Crystal; Symmetry; observed; Theory; Local spin moment on Co [Bohr magnetons]
Heusler Co2TiAl; Fm-3m, no. 225; ordered moment = 0.35 μB (for Co); BEEF-vdW; 0.67